DFT results

Te2Ta2O9 in Fdd2 by DFT-PBEsol -> electron band mass 0.91 mₑ
SnHfO4 in I41/a by optB88-vdW -> V/N 11.6 A^3/atom
Au4InBi in P-6m2 by DFT-PBEsol -> formation energy per atom 0.04 eV/atom
Cs2PbSnI6 in Pmc21, biaxially strained by +0.75% in the (001) plane by DFT-PBE (remark: doubtful: the k-points may have missed a band edge, or a crossing of bands) -> calculated band gap 2.10 eV; vs experiment: CsPb0.5Sn0.5I3 (alloy, Pnma): band gap 1.34 eV (film, optical absorption)
HfZrCN in P21/m, applied [100]–[010] shear of +3.38% by DFT-PBE -> average DOS within approximately ±0.2 eV of the Fermi level 0.254 states/eV per atom
TlGaSSe in P3m1 by PBE+D3(BJ) -> density ρ 6.253 g cm⁻³, ⟨dNN⟩ 2.541 Å, a 3.858 Å, c lattice constant 15.87 Å, Tl-site bond length averaged over the 4 nearest neighbours 2.634 Å
NbVO4 in Pmn21, +2.25% uniaxial strain along [010] by DFT-PBEsol -> V/N 10.9 A^3/atom
CoNi3Ge2Si2 in Pm by PET-OMat-S (machine-learned potential) -> formation energy per atom -0.37 eV/atom
Co9Ag2Cu in Pm by DFT-PBEsol -> V/N 11.6 A^3/atom
B2PN in P-4m2, biaxially strained by -2.4% in the (001) plane by PBE+D3 -> lowest Γ-point phonon frequency excluding acoustic modes (imaginary reported as negative) 419.8 cm-1
Pt2Cu3Al5 in P4/mmm, (001) plane strained biaxially by +1.5%, remaining dimensions unchanged by revPBE -> calculated band gap 0.00 eV
antifluorite Rb2Te in Fm-3m by DFT-PBEsol -> lowest Γ-point phonon frequency excluding acoustic modes (imaginary reported as negative) 71.86 cm-1
RhTe2 in Pnnm, [010] axis strained uniaxially by +1% by DFT-PBE -> energy relative to the unstrained structure 0.852 meV atom⁻¹, uniaxial normal stress (compression negative) 1.109 GPa
Ag2S in Pn-3m by DFT-PBEsol -> calculated band gap 1.66 eV; vs experiment: Ag2S (monoclinic phase I (distorted anti-PbCl2 type), P21/c): band gap 0.9 eV (synchrotron IR transmission)
CdZnGeO4 in Imma, biaxially strained by +1% in the (010) plane by DFT-PBEsol -> calculated minimum vertical band gap 0.922 eV
TiO2 in P42/nmc, on the lattice of HfO2 by DFT-PBEsol -> calculated band gap 1.73 eV; vs experiment: unstrained TiO2 (phase not stated): band gap 3.0 eV (bulk)
Cd2SSe in P3m1 by Stillinger-Weber (force field) -> V/N 26.2 A^3/atom
MgCdS2 in P3m1, under 8 GPa by DFT (LDA) -> lowest Γ-point phonon frequency excluding acoustic modes (imaginary reported as negative) 36.48 cm-1
HfTa3O8 in Pmmm by SevenNet-l3i5 (machine-learned potential) -> lowest Γ-point phonon frequency excluding acoustic modes (imaginary reported as negative) 43.00 cm-1
Ti2CrN3 in P-3m1 by PET-OMat-S (machine-learned potential) -> V/N 9.3 A^3/atom
AuIn4 in Ccce, -1% biaxial strain in the (010) plane by DFT-r2SCAN -> longest Au bond length in the first coordination shell 2.854 Å, perpendicular strain ε⊥ along the (010) normal 1.266 %
SnSiO4 in Pmn21, -0.75% biaxial strain in the (100) plane by PET-MAD-S 1.6 (machine-learned potential) -> energy relative to the unstrained structure 1.481 meV atom⁻¹, average in-plane normal stress (+ tensile, − compressive) -3.306 GPa
CoAg2Cu in R3m, [0001] axis strained uniaxially by -3% by PET-OMat-S (machine-learned potential) -> V/N 14.5 A^3/atom
In2AlAsSb2 in P3m1, biaxially strained by -0.8% in the (0001) plane by DFT-PBEsol -> V/N 30.2 A^3/atom